NiRu2Al3 in P-3m1 by DFT (r2SCAN) (remark: doubtful: it includes the strain energy of another functional's geometry) -> E_form -0.79 eV atom⁻¹
AlB2-type LuB2 in P6/mmm by DFT (r2SCAN) -> 300 K lattice-scattering resistivity in the basal plane 10.13 μΩ-cm, ρ_ph(300 K) along c 10.38 μΩ-cm, electron-phonon coupling constant λ 0.370, electron mean free path at 300 K 11.95 nm
RuCoSi in F-43m by DFT (LDA) -> volume per atom 13.1 Å³/atom
RuPd3 in Pm-3m by DFT (PBE) -> DOS within ~0.4 eV of E_F 1.618 states/eV per atom, VRH shear modulus G 85.15 GPa, Hill Young's modulus E_H 223.9 GPa, maximum zone-centre phonon frequency ω_max of the modelled cell 212.4 cm-1, ΔH_mix from the Fm-3m end members Pd and Ru 171.4 meV/atom, ν (Hill average) 0.315
LiAg in P4/mmm, (3+3) SL by DFT (PBE) (remark: doubtful) -> DOS within ~0.4 eV of E_F 0.304 states/eV per atom
CuAu-ordered GaAs0.5P0.5 by PET-OMAD-S (machine-learned potential) -> VRH shear modulus G 40.70 GPa, Hill Young's modulus E_H 102.7 GPa, elastic stiffness coefficient c11 134.9 GPa, elastic stiffness coefficient c12 27.62 GPa, elastic stiffness coefficient c13 53.23 GPa, elastic stiffness coefficient c33 106.5 GPa
cooperite (platinum monosulfide), uniaxially strained by +1% along [001] by DFT (PBEsol) -> volume per atom 18.3 Å³/atom; vs expt.: unstrained PtS (P42/mmc): volume 18.36 Å³/atom (diffraction)
B2 ScAg, uniaxially strained by +2% along [001] by DFT (PBEsol) (remark: without LO-TO splitting) -> highest Γ-point phonon frequency 167 cm-1